First-principles data

Crystal  Space group  System  Theory  Remark  Result  experimental value
2H-WTe₂  -  -  DFT-r2SCAN  -  calculated maximum bandgap in the neighbourhood of the Fermi energy 0.978 eV; calculated occupied-unoccupied gap 0.978 eV  WTe2 (1T' monolayer, Pmn21): band gap 0.06 eV (monolayer, film, doped, ARPES)
alpha-SnS  Pnma  Se substituting for Sn, 1 in 16  DFT-HSE06  -  calculated maximum bandgap in the neighbourhood of the Fermi energy 1.455 eV; calculated occupied-unoccupied gap 1.455 eV  undoped SnS (Pnma): band gap 1.06 eV (single crystal, XPS and inverse photoemission)
Li6 Nb2 O7  P1̄  P-for-O substitution (P_O) (site 3 of 4), x_P = 3.57%  DFT-HSE06  doubtful  calculated maximum bandgap in the neighbourhood of the Fermi energy 1.224 eV  -
Ca6 O1 Sn2  Fm3̄m  neutral vacant Sn site (Va_Sn), simulation box of 36 atoms  DD-RSH-CAM  doubtful  calculated maximum bandgap in the neighbourhood of the Fermi energy 0.254 eV; cell spin magnetic moment 2 μB  -